Simulation summary

At the r²SCAN+D3(BJ) level, Cu1 O3 Si1 [Pmma] ((001) in-plane biaxial strain of -1%) (remark: not the ground state) shows an atomic volume of 11.2 Å³/atom. As measured, unstrained Cu1 O3 Si1 (R-3) has a volume of 15.50 Å³/atom (diffraction).
At the DFT (r2SCAN) level, Cu1 La1 S2 [P3m1] ([0001]–[1-100] shear strain: +1.5%) (remark: without LO-TO splitting) shows a highest optical phonon frequency at Γ of 321 cm-1.
At the DFT (r2SCAN) level, MoSi2-type Au2Al (under uniaxial strain of -0.8% in the [110] direction) shows an atomic volume of 16.4 Å³/atom.
At the DFT (PBEsol) level, Al1 In2 Sb3 [P3m1] (remark: doubtful: the gap is so narrow that the bands may be crossed or inverted) shows a computed lowest direct band-gap energy E_dir of 0.122 eV.
According to hybrid DFT (HSE06), ordered Zr0.2Ti0.8C [I4/m] (remark: doubtful: it includes the strain energy of another functional's geometry) has a formation energy from the elements of -0.96 eV atom⁻¹.
According to rVV10, SnWS2Te2 [P3m1] has a lowest zone-center optical phonon frequency (negative if imaginary) of 13.79 cm-1.
According to PET-OMat-S (machine-learned potential), Ca2 Pd3 Si1 [R-3m] ((11-20) in-plane biaxial strain of +1%) has an atomic volume of 18.8 Å³/atom.
According to DFT (PBEsol), Cu2 O5 Zn3 [R3m] (remark: without LO-TO splitting) has a highest optical phonon frequency at Γ of 505 cm-1.